Simulation summary

CoAuAl3 [#156] was studied in r²SCAN, where its computed E_g equals 0.00 eV.

Within PBE0, Cd2HgZnS4 [#8] is found to have a computed E_g of 2.05 eV.

In2GaAl3As6 [#8] was studied in GGA-PBE, where its computed E_g equals 0.50 eV.

A 2D slab of W4S3O5 was studied in PBE0@PBE, where its computed E_g equals 2.84 eV.

Within GLLB-SC, SnGeSi2O8 [#1] (+0.75% uniaxial strain along [001]) is found to have a computed E_g of 6.54 eV.

Within r²SCAN, CaYAl8 [Cmmm] (+2.4% uniaxial strain along [010], other dimensions held) is found to have a computed E_g of 0.00 eV.

BiMn2SbO6 [#146] was studied in GGA-PBEsol, where its computed E_g equals 0.00 eV.

Within DFT-LDA, CoNi2Cu [#12] is found to have a computed E_g of 0.00 eV.

theta-Al2O3 was studied in HSE06@PBE, where its computed E_g equals 6.38 eV. As measured, it has a band gap of 7.4 eV (θ).

Within r²SCAN, SnSSe [#9] (-1.6% uniaxial strain along [010]) is found to have a computed E_g of 1.90 eV. Experimentally, SnSSe (alloy, P-3m1) has a band gap of 1.59 eV (nanostructure, diffuse reflectance).

MnCoAlSi [#216] (+1.5% uniaxial strain along [111]) was studied in vdW-DF-C09, where its computed E_g equals 0.00 eV.

Mg3CdO4 [#221] (-2% biaxial strain in the (001) plane) was studied in DFT-LDA, where its computed E_g equals 0.97 eV.